Computed values

Crystal & Symmetry & Theory & Remark & Result & expt. \\
\hline
NaCrCl₃ & Cc & r2SCAN+U & - & largest atomic moment 3.47 μB; magnetisation 0.41 T; lead of parallel spins over the best other order 7 meV per magnetic atom & - \\
Hf9Re4Fe & P63/mmc & r2SCAN meta-GGA & the magnetic order is undecided & largest atomic moment 0.32 μB; magnetisation 0.00 T; size of the spin polarisation at Fermi level 0.0 %; lead of parallel spins over the best other order 0.0 meV per magnetic atom & - \\
MnGeF8 & Imm2 & r2SCAN+U & - & largest atomic moment 2.37 μB; magnetisation 0.00 T; lead of parallel spins over the best other order -1 meV per magnetic atom & - \\
Mn₅PtSn₂ & Amm2 & r2SCAN meta-GGA & - & largest atomic moment 3.92 μB; magnetisation 0.00 T; size of the spin polarisation at Fermi level 0.0 %; lead of parallel spins over the best other order -75 meV per magnetic atom & - \\
MnF3 & C2/m & PBE+U & - & largest atomic moment 3.17 μB; magnetisation 0.00 T; lead of parallel spins over the best other order -12 meV per magnetic atom & MnF3 (monoclinic, C2/c): ordered moment = 4 μB (for Mn, 4.2 K) \\
Na2NiIO6 & P21/c & r2SCAN+U & - & largest atomic moment 1.59 μB; magnetisation 0.11 T & - \\
MnI₂ & I4̄2d & r2SCAN+U+rVV10 & - & largest atomic moment 4.50 μB; magnetisation 0.00 T; lead of parallel spins over the best other order -32.6 meV per magnetic atom & MnI2 (CdI2 type, P-3m1): ordered moment = 4.6 μB (for Mn, helimagnetic phase) \\
Fe2CoGe & P4/nmm & r2SCAN meta-GGA & - & largest atomic moment 2.84 μB; magnetisation 1.54 T; size of the spin polarisation at Fermi level 31 %; lead of parallel spins over the best other order 110 meV per magnetic atom & Fe2CoGe (F-43m): saturation moment per atom = 1.35 μB (polycrystal, 5 K, SQUID magnetometry at 5 T) \\
RbMnO(TeO₃) & C2/m & r2SCAN+U & - & largest atomic moment 3.21 μB; magnetisation 0.00 T; lead of parallel spins over the best other order -35 meV per magnetic atom & - \\
NaMnF3 & Pm-3m & r2SCAN+U & - & largest atomic moment 4.20 μB; magnetisation 0.00 T; lead of parallel spins over the best other order -39 meV per magnetic atom & - \\
Sr₃Fe₂RuO₈ & P4/mmm & r2SCAN meta-GGA & - & largest atomic moment 3.54 μB; magnetisation 0.00 T; size of the spin polarisation at Fermi level 0.0 %; lead of parallel spins over the best other order -65.6 meV per magnetic atom & - \\
La₆MgInC₂ & P4/mmm & r2SCAN+rVV10 & - & largest atomic moment 0.13 μB; magnetisation 0.03 T; size of the spin polarisation at Fermi level 12 %; lead of parallel spins over the best other order 8.9 meV per magnetic atom & - \\
K₂GdAlSe₄ & I4̄2m & r2SCAN+rVV10 & - & largest atomic moment 6.99 μB; magnetisation 0.37 T; lead of parallel spins over the best other order 0.0 meV per magnetic atom & - \\
ZnMnSe₂ & Pna2₁ & r2SCAN+rVV10 & - & largest atomic moment 4.23 μB; magnetisation 0.00 T; lead of parallel spins over the best other order -82 meV per magnetic atom & - \\
RbAg₂F₆ & Aea2 & r2SCAN meta-GGA & - & largest atomic moment 0.39 μB; magnetisation 0.00 T; lead of parallel spins over the best other order -38 meV per magnetic atom & - \\
CsMnTe₂ & I4̄m2 & r2SCAN+rVV10 & - & largest atomic moment 4.14 μB; magnetisation 0.32 T; size of the spin polarisation at Fermi level 100 %; lead of parallel spins over the best other order 22 meV per magnetic atom & - \\
Rb3CuF5 & Immm & r2SCAN meta-GGA & the magnetic order is undecided & largest atomic moment 0.78 μB; magnetisation 0.07 T; lead of parallel spins over the best other order 0.0 meV per magnetic atom & - \\
ScFe2 & I4/mmm & r2SCAN meta-GGA & - & largest atomic moment 2.89 μB; magnetisation 1.30 T; size of the spin polarisation at Fermi level 15 %; lead of parallel spins over the best other order 12 meV per magnetic atom & ScFe2 (P63/mmc): saturation moment per atom = 0.7733 μB (powder, 4 K, magnetometry) \\
KCu₂MoF₆ & P312 & r2SCAN+U & - & largest atomic moment 1.74 μB; magnetisation 0.00 T; lead of parallel spins over the best other order -6 meV per magnetic atom & - \\
BaFe₂OSe₂ & Pmmn & r2SCAN meta-GGA & - & largest atomic moment 2.92 μB; magnetisation 0.00 T; lead of parallel spins over the best other order -107 meV per magnetic atom & ordered moment = 3.39 μB (for Fe, 2 K, neutron powder diffraction) \\
KLaMn₂Ge₂ & P4/nmm & r2SCAN meta-GGA & - & largest atomic moment 3.94 μB; magnetisation 0.00 T; size of the spin polarisation at Fermi level 0.0 %; lead of parallel spins over the best other order -115 meV per magnetic atom & - \\
Cr₂SbAsO₆ & P3̄ & r2SCAN meta-GGA & - & largest atomic moment 2.34 μB; magnetisation 0.00 T; lead of parallel spins over the best other order -95 meV per magnetic atom & - \\
FeAsO₃ & R3̄ & r2SCAN+rVV10 & - & largest atomic moment 3.86 μB; magnetisation 0.00 T; lead of parallel spins over the best other order -43 meV per magnetic atom & - \\
RbCrTe₃ & P6₃/mmc & GGA-PBE & - & largest atomic moment 2.36 μB; magnetisation 0.00 T; size of the spin polarisation at Fermi level 0.0 %; lead of parallel spins over the best other order -31 meV per magnetic atom & - \\